First-principles data

Formula & Space group & System & Functional & Remark & Result & expt. \\
\hline
Li-Al compound Li$_9$Al$_4$ & P-1, No. 2 & - & PBE & - & length of lattice vector a 4.471 Å; lattice parameter b 5.384 Å; c 9.602 Å; ρ 1.304 g/cm^3; average nearest-neighbor distance ⟨d$_{NN}$⟩ 2.698 Å; separation of the closest pair of atoms 2.687 Å & - \\
TiSnS4 & P2/m & sheet, 1 layer & PBE+D3(BJ) & - & average nearest-neighbor distance ⟨d$_{NN}$⟩ 2.473 Å; thickness d from the bottommost to the topmost atom 2.921 Å; length of lattice vector a 3.519 Å; lattice parameter b 6.227 Å & - \\
monoclinic LaTaO$_4$ & P2$_1$/c, No. 14 & (0 0 1) face, 11.5-Å-thick slab & revPBE & - & theoretical band gap E$_g$ 3.93 eV & - \\
iron vanadium nitride Fe$_2$VN$_3$ & P3m1, No. 156 & - & PBEsol & - & density of states within about 0.4 eV of the Fermi energy 0.710 states/eV per atom; spin polarization around the Fermi energy 11.09 %; largest local spin magnetic moment μ$_{spin}$ 0.325 μ_B & - \\
Sb$_2$SeTe$_2$ & Pm, No. 6 & - & HSE06@PBE & doubtful: the gap is so narrow that the bands may be crossed or inverted & theoretical band gap E$_g$ 0.09 eV & Sb2SeTe2 (alloy, R-3m): band gap 0.24 eV (300 K, infrared transmission) \\
magnesium cadmium zinc oxide MgCd$_3$Zn$_2$O$_6$ & P3m1, No. 156 & neutral point defect $\mathrm{Zn_{Cd}}$ (site 3 of 3), 48-atom host supercell, chemical potentials taken from the elemental phases & SevenNet-l3i5 (machine-learned potential) & - & formation energy -0.98 eV & - \\
4Ha-NbSe$_2$ & - & - & rev-vdW-DF2 & - & cell volume per atom 21.6 Å³/atom & volume 22.24 Å³/atom (diffraction) \\
alpha-cristobalite-like CO$_2$ & P4$_1$2$_1$2, No. 92 & (1 0 0) face, 6.0-Å-thick slab & PBE0@PBE & - & theoretical smallest direct gap 7.663 eV & - \\